formula, symmetry, case, lab value, functional, remark, result
Ti₂Ag, I4/mmm, "(110) surface plane, 8.1 Å film", -, DFT-PBE, doubtful: it includes the strain energy of another functional's geometry, specific surface energy 1.81 J/m^2
TiGeSi, F222, "(110) surface, 4.2 Å film", -, DFT-PBE, doubtful: it includes the strain energy of another functional's geometry, specific surface energy 1.67 J/m^2
Al₂NP, R3m, -, -, DFT-PBE, -, incompressibility 109 GPa
B₃N₂P, Cm, "Al_B center (site 4 of 6), 1 in 18", -, HSE06@PBE, -, calculated largest energy gap near the Fermi level 1.563 eV; calculated HOMO-LUMO energy gap ΔEHL 1.563 eV
HfSnSe₄, P2/m, -, -, PBE+D3(BJ), -, average volume per atom 25.2 Å³/atom
orthorhombic GeS, Pnma, "sheet, 1 layer", "GeS (orthorhombic (GeS-type, Pnma)): ionisation energy 5.7 eV (photoemission)", DFT-r2SCAN, -, ionization energy 5.12 eV
Nb₅Se₄, I4/m, "neutral V_Nb center (12-fold site), 27-atom cell", -, optB88-vdW, -, DOS within ~0.4 eV of EF 0.590 states/eV per atom
Mo2SeTe3, P3m1, "neutral Te vacancy (site 1 of 3), 24-atom cell, from the pure elements", -, MACE-MPA-0 (machine-learned potential), doubtful: it includes the strain energy of another functional's geometry, formation energy 2.05 eV